DFT results

| crystal | space group | system | theory | remark | result | experiment |
|---|---|---|---|---|---|---|
| Hf-Au-Cu compound HfAuCu4 | F-43m | - | r²SCAN+SOC | - | computed band gap 0.0 eV | - |
| tin lead germanide (SnPbGe4) | Imm2 | +4.5% [010]/[100] shear strain | vdW-DF-cx | - | density of states within about 0.2 eV of the Fermi level 0.162 states/eV per atom; energy relative to the unstrained cell 3.086 meV/atom; shear stress 0.721 GPa | - |
| rhombohedral LaAlO3 | R-3c | +1.6% uniaxial strain along [0001], other dimensions held | hybrid DFT (HSE06) | - | computed smallest direct gap 5.388 eV | unstrained LaAlO3 (R-3c): band gap = 5.6 eV (single crystal, optical measurement) |
| Be5NbO6 | C2/m | - | DFT (r2SCAN) | - | lowest optical phonon at the zone centre (negative if imaginary) -436.6 cm⁻¹ | - |
| LaYIn2S6 | Pmn21 | - | DFT (PBEsol) | - | formation energy -1.4 eV/atom | - |
| barium zinc platinum oxide (BaZnPt2O6) | Amm2 | - | DFT (PBEsol) | without LO-TO splitting | highest zone-center phonon frequency 679 cm-1 | - |
| 2H-silver | - | +1.5% [11-20]/[0001] shear strain | hybrid DFT (HSE06) | without LO-TO splitting | highest zone-center phonon frequency 162 cm-1 | - |
| Ni2Y2GeSi | P-6m2 | - | DFT (PBEsol) | - | formation energy -0.8 eV/atom | - |
| hafnium diselenide | Pca21 | - | hybrid DFT (HSE06) | - | computed smallest direct gap 1.896 eV | HfSe2 (1T, P-3m1): smallest direct gap = 2.02 eV (reflectivity) |
| Sr2GeO4 | I4/mmm | - | DFT-LDA | doubtful: it includes the strain energy of another functional's geometry | formation energy -2.8 eV/atom | - |
| NbAsS | Immm | - | rev-vdW-DF2 | - | lowest optical phonon at the zone centre (negative if imaginary) -55.48 cm⁻¹ | - |
| Ga2InP2Sb | Imm2 | -2.25% [010] uniaxial strain | hybrid DFT (HSE06) | - | lattice constant a 4.095 Å; lattice constant b 4.037 Å; lattice constant c 17.75 Å; density 4.957 g/cm³; mean distance to the nearest neighbour 2.463 Å; shortest distance from Ga to its first shell of neighbours 2.409 Å | - |
| CaSiP2 | I-42d | - | DFT (PBEsol) | doubtful | static dielectric constant 21 | - |
| HgMg2SeTe2 | Cm | with the lattice vectors of Cd2HgSeTe2 | hybrid DFT (HSE06) | - | computed smallest direct gap 1.726 eV | - |
| magnesium lanthanum copper germanide (MgLaCu2Ge2) | P-3m1 | with the lattice vectors of MgLaPd2Ge2 | hybrid DFT (HSE06) | - | density of states within about 0.2 eV of the Fermi level 0.340 states/eV per atom | - |
| AlB2N3 | Imm2 | +1% (010) biaxial strain | PBEsol on HSE06 bands + spin-orbit coupling | - | electron mobility at 300 K (mean over directions) 686.9 cm²/(V s); electron mobility at 300 K (in the strained plane, on average) 709.1 cm²/(V s); electron mobility at 300 K (normal to the strained plane) 642.5 cm²/(V s); hole mobility at 300 K (mean over directions) 164.1 cm²/(V s); hole mobility at 300 K (in the strained plane, on average) 234.9 cm²/(V s); hole mobility at 300 K (normal to the strained plane) 22.64 cm²/(V s) | - |
| Y-Ni-Bi compound YNiBi | P63/mmc | - | DFT (PBEsol) | - | shear modulus (Hill average) 29.27 GPa; Young's modulus (Hill average) 78.94 GPa; elastic constant C11 148.9 GPa; elastic constant C12 110.6 GPa; elastic constant C13 59.10 GPa; elastic constant C33 89.01 GPa | - |
| indium zinc fluoride (InZnF3) | Pm-3m | - | DFT-LDA | - | hole mass (harmonic mean over directions) 1.366 m_e | - |
| Ta-Nb-Al compound TaNb2Al | P4/mmm | - | DFT (PBEsol) | - | elastic constant C33 268.7 GPa; elastic constant C44 71.47 GPa; Drude plasma energy (mean over directions) 4.117 eV; Drude plasma energy (in the basal plane) 3.978 eV; Drude plasma energy (along c) 4.381 eV; resistivity times mean free path, ρλ (mean over directions) 12.85 10⁻¹⁶ Ω m² | - |
| sodium iron oxide (NaFeO3) | R-3c | - | CHGNet 0.3.0 (machine-learned potential) | not the ground state | volume 11 Å³/atom | - |
| Ga4Au4Sc2YLa | C2/m | - | DFT-LDA | - | density of states within about 0.4 eV of the Fermi level 0.565 states/eV per atom | - |
| strontium scandium nickel arsenide (SrScNiAs2) | I-4m2 | - | PET-OMat-S (machine-learned potential) | - | formation energy -0.9 eV/atom | - |
| SiGe | P21 | -1% [100] uniaxial strain | hybrid DFT (HSE06) | - | computed band gap 1.4 eV | Si0.5Ge0.5 (alloy, amorphous): optical gap = 1.45 eV (film, hydrogenated a-Si,Ge:H, about 50 at.% Ge, glow discharge, Tauc plot) |
| Ta-V-Co-Ni compound Ta2VCo2Ni | C2/m | - | optB88-vdW | - | density of states within about 0.2 eV of the Fermi level 1.111 states/eV per atom | - |
| K2GeH6 | P-3m1 | with the lattice vectors of K2SiH6 | DFT (PBEsol) | doubtful | mean electronic relative permittivity 3.950; long-wavelength refractive index (mean over directions) 1.988 | - |
| Sr-Zn-Cd-Bi compound Sr4ZnCdBi4 | Cm | +3.6% (001) biaxial strain | PBE0 | - | energy relative to the unstrained cell 16.13 meV/atom; mean in-plane stress, positive in tension 2.022 GPa | - |
| Ta-Nb-Ag-In compound TaNb2Ag6In3 | Cmmm | - | BEEF-vdW | - | volume 20 Å³/atom | - |
| CaYSeS | R3m | +1.2% shear strain between [0001] and [1-100] | hybrid DFT (HSE06) | - | lowest optical phonon at the zone centre (negative if imaginary) 153.1 cm⁻¹ | - |
| Al3InAsSb3 | R3m | with the lattice vectors of InAl3PSb3 | r²SCAN+rVV10 | - | computed smallest direct gap 0.867 eV | - |
| boron phosphide | R-3m | - | DFT-LDA | - | energy relative to the zinc blende structure 100.6 meV/atom | - |
| Co-Pt-Ni compound Co4PtNi | P6/mmm | external pressure of 6 GPa | MS-B86bl | - | density of states within about 0.2 eV of the Fermi level 0.744 states/eV per atom; spin polarisation near the Fermi level -62.99 %; largest spin moment on one atom 1.976 μB | - |
| actinium copper fluoride (AcCuF6) | C2/m | external pressure of 2.5 GPa | hybrid DFT (HSE06) | - | net magnetic moment 0.0 μB/atom | - |